First-principles data

r2SCAN gives indium phosphide (InP) (+1.5% strain along [110], no Poisson relaxation) a calculated smallest valence-to-conduction band gap at the same k-point of 0.912 eV. Measurements on unstrained InP (F-43m) find a band gap of 1.29 eV (298 K).
PET-MAD-S 1.6 (machine-learned potential) predicts that InBAsBi in R3m, #160 (remark: without LO-TO splitting) has a highest Γ-point phonon frequency of 592 cm⁻¹.
r2SCAN gives NbP in P-6m2 (-2.25% biaxial strain in the (10-10) plane, other dimensions held) (remark: without LO-TO splitting) a highest Γ-point phonon frequency of 395 cm⁻¹. In the lab, unstrained NbP (I41md) shows a highest zone-centre phonon of 391 cm⁻¹ (single crystal, Raman at room temperature).
PBE gives cubic Ba2BiTaO6 in Fm-3m, #225 (uniaxial strain ∥ [111]: +3%) a calculated band gap of 2.6 eV. Experiment gives Ba2BiTaO6 (R-3) a band gap of 3.2 eV (film, 40 nm, optical absorption).
r2SCAN+D3(BJ) predicts that α-AuO2F6 has a unit-cell parameter a of 4.721 angstrom, a density of 5.053 g/cm^3 and an average nearest-neighbor distance of 1.751 angstrom. Experimentally, AuO2F6 (P-1) has a = 4.935, b = 4.98, c = 5.013 Å (single crystal, 151 K, single-crystal X-ray diffraction, on the paper's own axes).
PBEsol predicts that Cr3Hf2ZrN6 in Amm2, #38 (12 GPa) has a volume of 10 Å^3/atom.
WC predicts that WMoO4 in Cmmm, #65 (8 GPa) has an electronic density of states near the Fermi level (within about 0.2 eV) of 0.273 states/eV per atom.
PET-OMat-S (machine-learned potential) gives CsHf2P2 in I4/mmm an elastic stiffness c11 of 53.36 GPa, an elastic stiffness c12 of 57.19 GPa, an elastic stiffness c13 of 6.10 GPa, an elastic stiffness c33 of 43.37 GPa and an elastic stiffness c44 of 2.51 GPa.
PET-OMat-S (machine-learned potential) predicts that NaCuHfSe3 in Pnma, #62 (+3.6% strain along [001], no Poisson relaxation) has a strain-induced change in total energy of 7.585 meV atom⁻¹ and a σ (uniaxial, tension positive) of 2.885 GPa.
vdW-DF-cx gives Ti2CrN3 in C2/m (remark: doubtful: it includes the strain energy of another functional's geometry) a formation energy per atom of -1.7 eV/atom.
PBEsol gives Sr3Hf2SnO9 in P-3m1, #164 ((0001)-plane biaxial strain: -1.6%) a hole effective mass (harmonic mean over directions) of 1.164 m_e, a strain-induced change in total energy of 6.984 meV atom⁻¹ and an average in-plane normal stress (+ tensile, − compressive) of -4.984 GPa.
r2SCAN gives TiMn5O8 in C2/m, #12 a net magnetic moment μ of 0.4 Bohr magnetons per atom.
PBEsol predicts that Ni2Au3Al3 in P4mm, #99 has a formation energy per atom of -0.3 eV/atom.
PET-OMat-S (machine-learned potential) gives InBSb2 in P3m1, #156 (remark: without LO-TO splitting) a highest Γ-point phonon frequency of 483 cm⁻¹.
PBE predicts that ramsdellite manganese dioxide ((001)-plane biaxial strain: -3%) has a calculated smallest valence-to-conduction band gap at the same k-point of 0.769 eV. Measurements on unstrained MnO2 (P42/mnm) find a band gap of 0.26 eV (powder).
PBEsol gives InGa2P3 in Imm2, #44 a volume of 22 Å^3/atom.